Computed values

[r2SCAN meta-GGA] Mg5Pt10Si16 (F-43m): highest phonon frequency = 487 cm-1, mean phonon frequency = 232 cm-1, Debye temperature of the mean phonon frequency = 446 K, widest phonon gap = 44 cm-1, zero point energy = 43.2 meV/atom, isochoric specific heat at 298 K = 0.271 J/(g K)
[r²SCAN+rVV10] CaCuVTe₃ (P2₁/m): highest phonon frequency = 213 cm-1, mean phonon frequency = 123 cm-1, Debye temperature of the mean phonon frequency = 235 K, widest phonon gap = 0 cm-1, zero point energy = 22.8 meV/atom, isochoric specific heat at 298 K = 0.269 J/(g K)
[r2SCAN meta-GGA] dolomite-type MgSn(BO₃)₂: highest phonon frequency = 1412 cm-1, highest longitudinal phonon frequency at gamma = 1412 cm-1, mean phonon frequency = 555 cm-1, Debye temperature of the mean phonon frequency = 1065 K, widest phonon gap = 287 cm-1, zero point energy = 103.2 meV/atom
[r2SCAN meta-GGA] Ta2Ir2InSb (I-42d): highest phonon frequency = 228 cm-1, highest longitudinal phonon frequency at gamma = 228 cm-1, mean phonon frequency = 151 cm-1, Debye temperature of the mean phonon frequency = 290 K, widest phonon gap = 7 cm-1, zero point energy = 28.2 meV/atom
[r²SCAN+U] NiCoP₂O₇ (C2): highest phonon frequency = 1230 cm-1, highest longitudinal phonon frequency at gamma = 1230 cm-1, mean phonon frequency = 486 cm-1, Debye temperature of the mean phonon frequency = 932 K, widest phonon gap = 197 cm-1, zero point energy = 90.4 meV/atom
[r²SCAN+rVV10] BaLaMnTe4 (P21/m) (remark: has imaginary modes; may be too low, without LO-TO splitting): highest phonon frequency = 236 cm-1
[r²SCAN+rVV10] MgAs2Se4 (R-3m): highest phonon frequency = 310 cm-1, highest longitudinal phonon frequency at gamma = 310 cm-1, mean phonon frequency = 137 cm-1, Debye temperature of the mean phonon frequency = 263 K, widest phonon gap = 0 cm-1, zero point energy = 25.5 meV/atom
[r2SCAN meta-GGA] Pb₂ZrTiO₆ (P4mm): highest phonon frequency = 857 cm-1, highest longitudinal phonon frequency at gamma = 808 cm-1, mean phonon frequency = 292 cm-1, Debye temperature of the mean phonon frequency = 561 K, widest phonon gap = 22 cm-1, zero point energy = 54.4 meV/atom
[r2SCAN meta-GGA] YCu2F6 (C2/m) (remark: may be too low, without LO-TO splitting): highest phonon frequency = 492 cm-1
[r2SCAN meta-GGA] Ca₄BiPO (I4mm): highest phonon frequency = 450 cm-1, highest longitudinal phonon frequency at gamma = 418 cm-1, mean phonon frequency = 190 cm-1, Debye temperature of the mean phonon frequency = 364 K, widest phonon gap = 10 cm-1, zero point energy = 35.3 meV/atom
[r²SCAN+rVV10] LaAgGeTe3 (P21/m): highest phonon frequency = 167 cm-1, highest longitudinal phonon frequency at gamma = 167 cm-1, mean phonon frequency = 95 cm-1, Debye temperature of the mean phonon frequency = 181 K, widest phonon gap = 0 cm-1, zero point energy = 17.6 meV/atom
[r2SCAN meta-GGA] α-Tb₂S₃: highest phonon frequency = 347 cm-1, mean phonon frequency = 186 cm-1, Debye temperature of the mean phonon frequency = 357 K, widest phonon gap = 9 cm-1, zero point energy = 34.6 meV/atom, isochoric specific heat at 298 K = 0.279 J/(g K)
[r²SCAN+rVV10] Bi2Se2S (R3m): highest phonon frequency = 246 cm-1, highest longitudinal phonon frequency at gamma = 246 cm-1, mean phonon frequency = 118 cm-1, Debye temperature of the mean phonon frequency = 226 K, widest phonon gap = 0 cm-1, zero point energy = 21.9 meV/atom
[r²SCAN+U] RbFeCl₃·2H₂O (Pcca): highest phonon frequency = 3551 cm-1, highest longitudinal phonon frequency at gamma = 3551 cm-1
[r²SCAN+U] FeTiTaO₆ (P4₂nm): highest phonon frequency = 841 cm-1, mean phonon frequency = 372 cm-1, Debye temperature of the mean phonon frequency = 713 K, widest phonon gap = 34 cm-1, zero point energy = 69.1 meV/atom, isochoric specific heat at 298 K = 0.444 J/(g K)
[r2SCAN meta-GGA] HgZnS2 (P-4m2): highest phonon frequency = 316 cm-1, highest longitudinal phonon frequency at gamma = 307 cm-1, mean phonon frequency = 178 cm-1, Debye temperature of the mean phonon frequency = 341 K, widest phonon gap = 44 cm-1, zero point energy = 33.1 meV/atom
[r2SCAN meta-GGA] L10 FeNi (P4/mmm): highest phonon frequency = 316 cm-1, mean phonon frequency = 207 cm-1, Debye temperature of the mean phonon frequency = 397 K, widest phonon gap = 0 cm-1, zero point energy = 38.5 meV/atom, isochoric specific heat at 298 K = 0.399 J/(g K) [experiment: FeNi (alloy, Fm-3m): Debye temperature 419 K (from elastic constants, from low-temperature single-crystal elastic constants)]
[r2SCAN meta-GGA] MoTeO₆ (R3̄): highest phonon frequency = 942 cm-1, mean phonon frequency = 402 cm-1, Debye temperature of the mean phonon frequency = 771 K, widest phonon gap = 142 cm-1, zero point energy = 74.8 meV/atom, isochoric specific heat at 298 K = 0.454 J/(g K)
[r2SCAN meta-GGA] Hf₅Al₂C₃ (R3̄m): highest phonon frequency = 669 cm-1, mean phonon frequency = 292 cm-1, Debye temperature of the mean phonon frequency = 560 K, widest phonon gap = 171 cm-1, zero point energy = 54.2 meV/atom, isochoric specific heat at 298 K = 0.208 J/(g K)
[r2SCAN meta-GGA] La₇Ni₃ (P6₃mc): highest phonon frequency = 135 cm-1, mean phonon frequency = 79 cm-1, Debye temperature of the mean phonon frequency = 152 K, widest phonon gap = 0 cm-1, zero point energy = 14.8 meV/atom, isochoric specific heat at 298 K = 0.214 J/(g K)
[r2SCAN meta-GGA] NbSb₂ (C2/m) (remark: may be too low, without LO-TO splitting): highest phonon frequency = 245 cm-1
[r2SCAN meta-GGA] Ga₂Al₂GeO₈ (C2/m): highest phonon frequency = 908 cm-1, highest longitudinal phonon frequency at gamma = 908 cm-1, mean phonon frequency = 446 cm-1, Debye temperature of the mean phonon frequency = 856 K, widest phonon gap = 0 cm-1, zero point energy = 83.0 meV/atom
[r2SCAN meta-GGA] CaMnOSe (Cmc2₁): highest phonon frequency = 569 cm-1, highest longitudinal phonon frequency at gamma = 569 cm-1, mean phonon frequency = 222 cm-1, Debye temperature of the mean phonon frequency = 426 K, widest phonon gap = 51 cm-1, zero point energy = 41.3 meV/atom
[r2SCAN meta-GGA] smithsonite (ZnCO3) (R-3c): highest phonon frequency = 1576 cm-1, highest longitudinal phonon frequency at gamma = 1576 cm-1, mean phonon frequency = 561 cm-1, Debye temperature of the mean phonon frequency = 1077 K, widest phonon gap = 307 cm-1, zero point energy = 104.4 meV/atom
[r2SCAN meta-GGA] Gd3ONSe2 (C2/m): highest phonon frequency = 635 cm-1, highest longitudinal phonon frequency at gamma = 631 cm-1, mean phonon frequency = 214 cm-1, Debye temperature of the mean phonon frequency = 410 K, widest phonon gap = 86 cm-1, zero point energy = 39.7 meV/atom
[r²SCAN+U+rVV10] MnBr₂·2H₂O (C2/m): highest phonon frequency = 3662 cm-1
[r²SCAN+rVV10] La₄AsP₂N (Cmcm) (remark: has imaginary modes; may be too low, without LO-TO splitting): highest phonon frequency = 472 cm-1
[r2SCAN meta-GGA] Ba₂CuZn₂P₃ (P6₃/mmc) (remark: may be too low, without LO-TO splitting): highest phonon frequency = 302 cm-1
[r2SCAN meta-GGA] SrHg₂O₂Cl₂ (P2₁/c): highest phonon frequency = 578 cm-1, highest longitudinal phonon frequency at gamma = 578 cm-1, mean phonon frequency = 196 cm-1, Debye temperature of the mean phonon frequency = 376 K, widest phonon gap = 100 cm-1, zero point energy = 36.5 meV/atom
[r²SCAN+U] Bi₂FeSnO₆ (P2₁/c): highest phonon frequency = 607 cm-1, highest longitudinal phonon frequency at gamma = 597 cm-1, mean phonon frequency = 280 cm-1, Debye temperature of the mean phonon frequency = 537 K, widest phonon gap = 0 cm-1, zero point energy = 52.0 meV/atom
[r2SCAN meta-GGA] Ga₂Al₂Sb₂O₉ (Pbam): highest phonon frequency = 905 cm-1, highest longitudinal phonon frequency at gamma = 905 cm-1, mean phonon frequency = 398 cm-1, Debye temperature of the mean phonon frequency = 763 K, widest phonon gap = 56 cm-1, zero point energy = 74.0 meV/atom
[r²SCAN+rVV10] tetragonal CsAuBr₃ perovskite: highest phonon frequency = 240 cm-1, highest longitudinal phonon frequency at gamma = 240 cm-1, mean phonon frequency = 88 cm-1, Debye temperature of the mean phonon frequency = 168 K, widest phonon gap = 28 cm-1, zero point energy = 16.3 meV/atom